Computed values

## C₄H₆ (C2/m)
TASK results
computed energy gap: 6.29 eV

## Ba6SSe3Te2 (C2/m)
CAM-B3LYP results
computed energy gap: 5.46 eV

## La6UO12 (R-3)
v2-sregTM results
computed energy gap: 1.97 eV

## ZrCr₂Se₈ (P3̄m1), cell parameters taken from ZrMo₂Se₈
LDA results
computed energy gap: 0.00 eV

## RbKSc2As2O (I4mm)
PBEsol results
computed energy gap: 0.00 eV

## NiAg₄ (Immm)
HSE06 results
computed energy gap: 0.00 eV

## IrIn4 (Im-3m), on the lattice of CoIn4
HSE06 results
computed energy gap: 0.00 eV

## MgCuInTe₃ (Cm)
B1WC results
computed energy gap: 1.38 eV

## Ti₂Ta₂Nb₂C₃ (C2/m), +0.75% [100] uniaxial strain
r2SCAN results
computed energy gap: 0.00 eV

## Sn3CGe2 (P-4m2), +1.5% uniaxial strain along [001], other dimensions held
HSE06 results
computed energy gap: 0.00 eV

## KSc₂Br₆ (P3̄1m)
optPBE-vdW results
computed energy gap: 0.00 eV

## Nb₅WCo₄ (P4/mmm), +0.75% [001] uniaxial strain
HISS results
computed energy gap: 0.00 eV

## CrV₃P₄ (Pm), cell parameters taken from CrMn₃P₄
HSE06 results
computed energy gap: 0.00 eV

## ordered Cd₀.₂₅Zn₀.₇₅S (P4̄m2)
HSE06 results
computed energy gap: 2.98 eV
measured: Cd0.25Zn0.75S (alloy, P63mc): band gap 3.2 eV (film, optical absorption)

## Fe14AlSn (Cmmm)
PBEsol+DMFT results
computed energy gap: 0.00 eV

## Ca₄Zr₃O₁₀ (I4/mmm), P = 2 GPa
HSE06 results
computed energy gap: 4.74 eV